Calculated properties

Cu₂Ag₂EuBaGe₄ (C222, no. 21) (uniaxially strained by +1% along [001]) was studied in r2SCAN meta-GGA, where its calculated band gap equals 0.00 eV.
GeSb₄S₇ (P-3m1, no. 164) was studied in HSE06 hybrid DFT, where its mean electron effective mass equals 0.22 m_e.
Cd2Sn2AsSb3 (C2) (-2.25% biaxial strain in the (100) plane, other dimensions held) was studied in r2SCAN meta-GGA, where its energy relative to the unstrained cell equals 11.47 meV/atom and its mean in-plane stress, positive in tension equals -2.429 GPa.
Within DFT (PBEsol), Fe3Pd3Ni2 (Pmmm) is found to have a density of states within about 0.2 eV of the Fermi level of 0.724 states/eV per atom, a spin polarisation near the Fermi level of -60.59 %, a largest spin moment on one atom of 3.087 μB, a magnetocrystalline anisotropy (positive for an easy axis) of 0.028 meV/atom, a magnetocrystalline anisotropy per volume (positive for an easy axis) of 0.366 MJ/m³ and an orbital moment of the most magnetic element of 0.067 μB.
omega-phase Ti (uniaxially strained by -0.5% along [0001]) was studied in HSE06 hybrid DFT (remark: doubtful: the average over energy may be far from the value at the Fermi level itself, and can even change the other way), where its density of states within about 0.2 eV of the Fermi level equals 0.462 states/eV per atom.
Within r2SCAN meta-GGA, MoZr₂Ge₂ (P4/mbm, no. 127) (under biaxial strain of +3% in the (100) plane, other dimensions fixed) (remark: doubtful: the k-mesh, or the interpolation on it, may be too coarse) is found to have a density of states within about 0.2 eV of the Fermi level of 0.311 states/eV per atom.
Within PET-OMAD-S (machine-learned potential), Ga₃In₃P₂As₄ (P3m1, no. 156) is found to have a lowest optical phonon at the zone centre (negative if imaginary) of 31.79 cm⁻¹.
Cu₂AgPt (Pmm2, no. 25) was studied in DFT-LDA, where its density of states within about 0.2 eV of the Fermi level equals 0.360 states/eV per atom.
Zn₂Pt₅Nb (I4/mmm, no. 139) was studied in DFT (PBEsol), where its density of states within about 0.2 eV of the Fermi level equals 0.411 states/eV per atom.
Within WC, PtIr3Ge2 (P-6m2) (remark: doubtful: it includes the strain energy of another functional's geometry) is found to have a formation energy of -0.05 eV/atom.
Within HSE06 hybrid DFT, ordered SnS₀.₂₅Se₀.₇₅ (Cmmm, no. 65) (lattice fixed to that of Ge₄SSe₃) is found to have a calculated band gap of 0.00 eV. Experimentally, unstrained SnS0.25Se0.75 (alloy, Pnma) has a band gap of 0.94 eV (300 K).
Within DFT (PBEsol), SnTa₃C (Cmcm, no. 63) is found to have a bulk modulus of 192 GPa.
CoCdF₅ (Immm, no. 71) (FM) was studied in N12, where its density of states within about 0.4 eV of the Fermi level equals 0.544 states/eV per atom, its spin polarisation near the Fermi level equals -50.23 % and its largest spin moment on one atom equals 2.310 μB.
Ti4W5 (I4/mmm) (+3.6% uniaxial strain along [100]) was studied in EAM (force field), where its volume equals 16.8 Å³/atom.
Within r2SCAN meta-GGA, Pb₃HgSe₂Te₂ (R3m, no. 160) is found to have a volume of 30.9 Å³/atom.
NiNb₃O₈ (Cm, no. 8) was studied in HSE06 hybrid DFT, where its net magnetic moment equals 0.17 μB/atom.
GeSe3 (P21/m) was studied in DFT (PBEsol), where its density of states within about 0.2 eV of the Fermi level equals 0.077 states/eV per atom.
Within r2SCAN meta-GGA, TaK₂Br₆ (Fm-3m, no. 225) (uniaxially strained by +1.2% along [110]) is found to have a density of states within about 0.2 eV of the Fermi level of 0.973 states/eV per atom, an energy relative to the unstrained cell of 0.295 meV/atom and a uniaxial stress, positive in tension of 0.216 GPa.
Within r2SCAN meta-GGA, Be₃Cd₅S₇Te (Cm, no. 8) is found to have a calculated smallest direct gap of 1.840 eV.
Within HSE06 hybrid DFT, Cr5Al2CN2 (R-3m) (spins alternating (11-20) planes) is found to have a density of states within about 0.4 eV of the Fermi level of 0.267 states/eV per atom and a largest spin moment on one atom of 2.456 μB.
HfSiO₄ (F-43m, no. 216) (uniaxially strained by -2.4% along [110]) was studied in AM05, where its calculated smallest direct gap equals 5.334 eV.
Within DFT (PBEsol), Ru₃CoMn₂Ca₃As₆ (F222, no. 22) (lattice fixed to that of Ca₃Mn₂CoRu₃P₆) is found to have a mean distance to the nearest neighbour of 2.448 Å and a mean distance from the As site to its first shell of neighbours of 2.323 Å.
Pt₂TiS₂Se₄ (P3m1, no. 156) (pressurized to 1 GPa) was studied in rev-vdW-DF2, where its calculated band gap equals 0.00 eV.
C₁₀H₁₂N₂Te₄ (P-1, no. 2) was studied in rVV10, where its formation energy equals 0.06 eV/atom.
WSnCu₆S₈ (F-43m, no. 216) was studied in HSE06 hybrid DFT, where its calculated smallest direct gap equals 1.656 eV.
Within DFT (PBEsol), CoPd3Ge2Si2 (P4mm) is found to have a formation energy of -0.46 eV/atom.
Within DFT (PBEsol), Bi₂SnHf₆ (P-62m, no. 189) is found to have a formation energy of -0.20 eV/atom.
Within DFT (PBEsol), ordered In₀.₂Al₀.₈P₀.₂Sb₀.₈ (I-4, no. 82) is found to have a formation energy of -0.18 eV/atom.
Within EAM (force field), AgNi₄Ti (F-43m, no. 216) (pressurized to 10 GPa) is found to have a volume of 12.4 Å³/atom.
NiTa₃O₈ (Cm, no. 8) was studied in r2SCAN+rVV10, where its density of states within about 0.4 eV of the Fermi level equals 0.161 states/eV per atom, its spin polarisation near the Fermi level equals -25.86 % and its largest spin moment on one atom equals 1.667 μB.
CrAu2 (I4/mmm) (-1.2% uniaxial strain along [001]) was studied in DFT (PBEsol), where its mean transverse strain equals 0.481 %.
Within AM05, NiGeO₃ (R32, no. 155) is found to have a calculated band gap of 0.74 eV.